Crystal	Space group	Case	Theory	Volume [Å³/atom]	measured
Hf2SnS2Se4	C2	-	PET-OMat-S+D3(BJ) (machine-learned potential)	24.1	-
S	Cmme	at 1 GPa	HSE06+D3	23.6	S (Fddd) at ambient pressure: volume = 25.52 Å³/atom (diffraction)
Ag2AsPN4	I-4	-	DFT-r2SCAN	11.9	-
PtNbHf2	Fm-3m	-	rMS-RPBEl	18.1	-
L12 Ni3Pt	-	-1% biaxial strain parallel to (110)	PET-OMat-S (machine-learned potential)	12.0	-
In3GaSe2S2	R3m	+1% biaxial strain in the (0001) plane	rev-vdW-DF2	27.3	-
Cu2ZnHfS2Te2	Fmm2	at 4 GPa	DFT-PBEsol	21.5	-
Ti2Y2SiGe	Imma	-	DFT-PBEsol	20.1	-